DFT results

## Al$_4$CaO$_8$Pb(101) (space group Imm2)
r2SCAN results
surface energy: 1.50 J/m²

## Bi$_2$Ca$_3$Hg(10-10) (space group P-3m1)
r2SCAN results
surface energy: 0.53 J/m²

## HgTe$_4$Zn$_3$(100) (space group Pmn2$_1$)
r2SCAN results
surface energy: 0.22 J/m²

## GeLi$_2$O$_5$V (space group P4/nmm)
r2SCAN results
shear elastic modulus: 56.2 GPa
elastic modulus: 143 GPa

## rock-salt SrO (space group Fm-3m)
r2SCAN+rVV10 results
K$_0$: 97 GPa
experimental value: bulk modulus = 89.28 GPa (298 K, isothermal)

## VTcOF5·4H2O (space group P21)
r2SCAN+U+rVV10 results
remark: the magnetic order is undecided
largest site-resolved magnetic moment: 1.39 μ_B
magnetization: 0.07 T
E(lowest non-FM order) − E(FM): -36 meV per magnetic atom

## PbRb$_2$Se$_2$ (space group P2$_1$/c)
r2SCAN+rVV10 results
shear elastic modulus: 4 GPa
elastic modulus: 10 GPa

## Al$_3$Mn(20-21) (space group P-6m2)
r2SCAN results
surface energy: 1.34 J/m²

## Fe$_{13}$Ge$_2$(012) (space group P-1)
r2SCAN results
surface energy: 2.20 J/m²

## GaSb$_3$Ti$_5$ (space group P6$_3$/mcm)
r2SCAN+DMFT at 600 K with a fixed double counting, paramagnetic results
DMFT spectral gap in the paramagnetic state: 0.0 eV
m*/m$_{band}$ (DMFT): 1.20
DMFT electronic specific heat coefficient per formula unit: 9.7 mJ/(mol K²)
largest DMFT instantaneous local moment m$_{inst}$ along the spin quantisation axis: 1.63 μ_B
largest long-lived local moment along one axis in paramagnetic DMFT: 0.10 μ_B

## Fe$_3$MnO$_5$ (space group Cmcm)
r2SCAN+U results
energy gain of the lowest magnetic state found (collinear or noncollinear) over the trial's own order: 5.5 meV per magnetic atom
stabilisation energy of non-collinear magnetic order at fixed crystal structure: 6.2 meV per magnetic atom
angle between moments on the nearest non-collinearly aligned neighbours: 142 deg
E(lowest collinear) − E(noncollinear): 5.5 meV per magnetic atom
energy gain of noncoplanar order over the lowest coplanar or collinear state: 0.0 meV per magnetic atom
stabilisation of the most favourable collinear or non-collinear magnetic structure with respect to FM: 117 meV per magnetic atom

## Bi2Te3-type indium sesquitelluride
r2SCAN+rVV10 results
formation energy from the elements: -0.37 eV/atom
experimental value: In2Te3 (cubic, F-43m): formation enthalpy = -191 kJ/mol

## MoScSi (space group Pnma)
the RPA on formation and cohesion (on r2SCAN's orbitals) results
formation energy in the random phase approximation: -0.62 eV/atom
E$_{coh}$ (RPA): 5.53 eV/atom

## Ba$_8$Mn$_8$O$_{23}$ (space group Amm2)
r2SCAN+U results
mass density: 5.91 g/cm^3
energy relative to competing phases: -4 meV atom⁻¹

## monazite terbium(III) phosphate(011)
r2SCAN results
remark: 4f levels left out
ionization potential (IP): 7.47 eV

## AlGd$_2$Ni$_2$ (space group Immm)
r2SCAN results
formation energy from the elements: -0.46 eV/atom

## FeLi$_3$O$_3$ (space group Pnma)
r2SCAN results
largest site-resolved magnetic moment: 3.52 μ_B
magnetization: 0.00 T
E(lowest non-FM order) − E(FM): -211 meV per magnetic atom

## Ba$_2$H$_6$Mg (space group P-3m1)
diffusion Monte Carlo on cohesion (with LDA's fixed nodes, against r2SCAN+rVV10) results
DMC correction to the cohesive energy: -0.11 eV/atom

## AsSe$_3$Si (space group R-3)
diffusion Monte Carlo on cohesion (with LDA's fixed nodes, against r2SCAN+rVV10) results
DMC correction to the cohesive energy: -0.18 eV/atom

## GeSe$_2$Sn (space group Pmc2$_1$)
r2SCAN+rVV10 results
K$_0$: 30 GPa

## Ga$_4$Mn (space group Im-3m)
r2SCAN results
largest site-resolved magnetic moment: 1.90 μ_B
magnetization: 0.00 T
abs((N_↑ − N_↓)/(N_↑ + N_↓)) at E$_F$: 0.00 %
E(lowest non-FM order) − E(FM): -148 meV per magnetic atom
experimental value: ordered moment = 0.8 μB (for Mn, at 1.5 K, by neutron powder diffraction, on a polycrystal)

## B$_2$GeNiO$_6$ (space group R-3)
HSE06 results
formation energy from the elements: -2.07 eV/atom

## Cs$_2$Te$_2$Zn (space group Ibam)
r2SCAN+rVV10 results
K$_0$: 18 GPa

## Cr$_2$Re (space group Fd-3m)
r2SCAN results
net magnetization: 0.00 μB/atom

## Ba2NiUO6 (space group Fm-3m), (111) surface
r2SCAN+U results
remark: may be polar
surface energy: 1.40 J/m²

## AlH$_6$LiNa$_2$ (space group Fm-3m)
r2SCAN results
shear elastic modulus: 31 GPa
elastic modulus: 73 GPa

## HfTe$_4$ (space group P4/mcc)
r2SCAN+rVV10 results
mass density: 7.31 g/cm^3
energy relative to competing phases: 20 meV atom⁻¹
atomization energy per atom: 3.92 eV/atom
D(E$_F$): 0.20 per eV per atom

## B-ditantalum pentoxide (space group C2/c)
r2SCAN results
net magnetization: 0.00 μB/atom

## SbSe$_3$Te (space group P2$_1$/m)
vdW-DF-cx results
atomic volume: 29.1 Å³/atom

## Sr3Fe2O7 (space group I4/mmm)
r2SCAN results
K$_0$: 141 GPa

## Cr$_2$LiMo$_3$O$_{12}$ (space group P2$_1$/c)
r2SCAN+U results
mass density: 3.75 g/cm^3
energy relative to competing phases: 68 meV atom⁻¹

## GaO$_6$TaTi (space group P4$_2$nm)
r2SCAN results
shear elastic modulus: 115.6 GPa
elastic modulus: 298 GPa